DFT results

MnAu5 (P-62m) by DFT (r2SCAN) -> a-axis lattice constant 5.000 Å, lattice parameter c 4.779 Å, mass density 16.69 g cm⁻³, mean nearest-neighbour distance 2.857 Å, shortest Mn–neighbor distance in the first coordination shell 2.887 Å, longest Mn bond length in the first coordination shell 2.894 Å
TaV2S5Se (P3m1) by DFT-LDA -> spin polarisation in the vicinity of the Fermi level -2.30 %, maximum spin magnetic moment on a single atom 0.238 μB
In2WO6 (P-31m) by LAK -> E_f -2.1 eV atom⁻¹
EuOH (R-3m) by DFT (PBEsol) -> maximum spin magnetic moment on a single atom 6.087 μB
HfTaRh2 (P-1) by DFT (r2SCAN) -> K0 211 GPa
LuLaC2 (R-3m) by r2SCAN+rVV10 -> atomic volume 17 A^3/atom
HfZr2NbN4 (Pmmm) by SevenNet-l3i5 (machine-learned potential) -> Voigt–Reuss–Hill shear modulus 110.1 GPa, aggregate Young's modulus Y (VRH) 289.1 GPa, Poisson's ratio νH in the Hill approximation 0.314, longitudinal sound speed in the polycrystalline material 6.734 km s⁻¹, speed of sound (shear waves, polycrystal) 3.510 km s⁻¹, elastic Debye temperature θD 512.9 K
Cs2CaCd2Te4 (C2/m) by BEEF-vdW -> harmonic average of the effective mass of holes over crystal directions 0.581 m_0
HfIrAuSn (I-4m2) by DFT (r2SCAN) -> E_f -0.4 eV atom⁻¹
Mg4SO3 (Amm2) by hybrid DFT (HSE06) (remark: doubtful) -> harmonic average of the effective mass of holes over crystal directions 0.743 m_0
cubic cobalt monogermanide by DFT-LDA -> softest optical mode frequency at q = 0 (negative if unstable) 148.9 1/cm
SrIr2O6 (P-31m) by DFT (PBEsol) (remark: doubtful) -> E_f -1.3 eV atom⁻¹
Sc4Mo2AsTe (Cmmm) by DFT (PBEsol) -> DOS within ~0.2 eV of EF 1.126 states/eV per atom
W4Nb3Mo (Cm) by DFT (r2SCAN) -> Mo–neighbour distance averaged over the 8 closest atoms 2.773 Å, Nb–neighbour distance averaged over the 8 closest atoms 2.784 Å
Ag3TiF7 (R3m), uniaxial strain ε = +1% along [11-20] by DFT (PBEsol) -> energy difference ΔE with respect to the unstrained lattice 0.134 meV per atom, uniaxial stress (tension positive) 0.317 GPa
CaZnGa2Al (I-4m2), +3% biaxial strain parallel to (001) by DFT (r2SCAN) -> DOS within ~0.2 eV of EF 0.233 states/eV per atom, direction-averaged in-plane stress σip (positive for tension) 3.758 GPa
Cs2N3Br (P4/mbm) by optB88-vdW -> calculated min. direct gap 4.019 eV
CoB (cobalt monoboride) (P-6m2), in the RuB lattice by hybrid DFT (HSE06) -> softest optical mode frequency at q = 0 (negative if unstable) -410.7 1/cm
Ti2Ni3Al (P4/mmm) by PET-OMat-S (machine-learned potential) -> E_f -0.5 eV atom⁻¹
Ba2Rh4Ga2AsP (Amm2) by DFT (r2SCAN) -> calculated energy gap 0.0 eV
Ba2SH2 (P-3m1) by SCAN+rVV10 -> harmonic average of the effective mass of holes over crystal directions 0.717 m_0
wurtzite BP (P63mc), -1.6% uniaxial strain along [11-20] by DFT (r2SCAN) -> calculated min. direct gap 2.757 eV [observed: BP (F-43m): smallest direct gap = 4.25 eV (film, photo- and electroreflectance)]
BaNi2As2 (I4/mmm), on the lattice of BaRu2As2 by DFT (r2SCAN) -> mean nearest-neighbour distance 2.599 Å, average distance from the Ni site to its 4 nearest neighbors 2.361 Å
Rb3KH4 (Pm-3m) by hybrid DFT (HSE06) -> K0 12 GPa
3R-LaCuO2 by DFT (PBEsol) -> atomic volume 18 A^3/atom [observed: volume = 18.10 Å³/atom (diffraction)]
SrMg5 (F-43m) by PET-OMAD-S (machine-learned potential) (remark: without LO-TO splitting) -> maximum zone-center phonon frequency (no LO-TO splitting) 309 1/cm
MoSi2-type Ti2Pd by hybrid DFT (HSE06) -> softest optical mode frequency at q = 0 (negative if unstable) 149.4 1/cm
Zr3As4 (I-43d) by DFT (PBEsol) -> DOS within ~0.4 eV of EF 0.263 states/eV per atom
Sc3Pd2Au (P4/mmm), in the Sc3Pd2Ni lattice by hybrid DFT (HSE06) -> DOS within ~0.2 eV of EF 0.480 states/eV per atom
BaCuSiGe2 (I4mm) by DFT-LDA -> calculated energy gap 0.0 eV
Mg2Co3As (R-3m) by rev-vdW-DF2 -> DOS within ~0.2 eV of EF 0.810 states/eV per atom, spin polarisation in the vicinity of the Fermi level -50.27 %, maximum spin magnetic moment on a single atom 0.693 μB
RbRhSe2 (R3m) by SCAN -> calculated min. direct gap 1.356 eV